Calculated properties

Calculations on Au2S (Pn-3m) (at 2 GPa) with GW (G0W0 from PBEsol) yield a theoretical band gap of 2.70 eV.
Calculations on ZnSiSb2 (I-42d) with PBEsol yield a bulk modulus of 57 GPa.
Calculations on TiZr4 (R-3m) with r²SCAN+SOC yield a density of states within about 0.2 eV of the Fermi level of 1.891 states/eV per atom.
Calculations on AlCuNiNb (P-6m2) with r2SCAN yield a phonon-limited resistivity at 300 K of 59.4 μΩ cm.
Calculations on TiZrSe2Te2 (P3m1) (-1% uniaxial strain along [11-20]) with HSE06+D3(BJ) yield a volume of 24.1 Å³/atom.
With PBEsol, we obtain for HfNi2Cu (P4/mmm) a resistivity times mean free path, ρλ (mean over directions) of 14.49 10⁻¹⁶ Ω m², a resistivity times mean free path, ρλ (in the basal plane) of 11.32 10⁻¹⁶ Ω m², a resistivity times mean free path, ρλ (along c) of 32.89 10⁻¹⁶ Ω m², a Poisson's ratio (Hill average) of 0.308, a longitudinal speed of sound in a polycrystal of 4.989 km/s and a transverse speed of sound in a polycrystal of 2.628 km/s.
Calculations on CrSiTe3 (R-3) (+2.4% uniaxial strain along [1-100]) with PET-OMat-S+D3(BJ) (machine-learned potential) yield a volume of 26.2 Å³/atom.
With r2SCAN, we obtain for AgPt2Ta (I4/mmm) (on the lattice of HfPt2Ag) a resistivity times mean free path, ρλ (in the basal plane) of 34.58 10⁻¹⁶ Ω m² and a resistivity times mean free path, ρλ (along c) of 30.64 10⁻¹⁶ Ω m².
With r2SCAN, we obtain for GaIn3Ca2Te8 (Pm) a theoretical band gap of 1.01 eV.
With evGW@r²SCAN, we obtain for VO4 (C2/c) a theoretical band gap of 3.59 eV.
Calculations on ZnCN2 (I-42d) (at 2 GPa) with r²SCAN+D4 yield a volume of 12.4 Å³/atom. As measured, ZnCN2 (I-42d) at ambient pressure has a volume of 13.16 Å³/atom (293 K, diffraction).
Calculations on Ag4SrSb2 (R-3m) (+1% uniaxial strain along [11-20]) with HSE06 yield a density of states within about 0.2 eV of the Fermi level of 0.092 states/eV per atom, an energy relative to the unstrained cell of 0.528 meV/atom and a uniaxial stress, positive in tension of 0.656 GPa.
Calculations on Pt4Al (I4/m) with LDA yield a density of states within about 0.4 eV of the Fermi level of 0.890 states/eV per atom.
Calculations on HgCdSe2 (R3m) with SCAN yield a theoretical band gap of 0.00 eV.
With SOGGA11, we obtain for O3-CrLiO2 a largest spin moment on one atom of 2.785 μB. In the lab, it shows an ordered moment of 2.68 μB (for Cr, neutron diffraction).
Calculations on Sn2Pb3S3Se2 (R3m) with revPBE0+SOC yield a volume of 28.1 Å³/atom.